DFT results

With SCAN, we obtain for CaMg3La2Ir4 (C222) (remark: doubtful: it includes the strain energy of another functional's geometry) an energy of formation of -0.51 eV per atom. Calculations on C10H6Cl2N2S2 (P-1) (under an applied pressure of 4 GPa) with evGW0@r2SCAN yield a computed band gap of 3.92 eV. With rev-vdW-DF2, we obtain for alpha-beryllium iodide a volume of 33.6 Å³ per atom. In the lab, it shows a volume of 34.29 Å³/atom (diffraction). Calculations on Fe4N3 (I4/mmm) (alternating spin-up and spin-down (110) planes) with rMS-RPBEl (remark: doubtful: it includes the strain energy of another functional's geometry) yield an energy relative to the ferromagnetic start of 15.22 meV per Fe atom.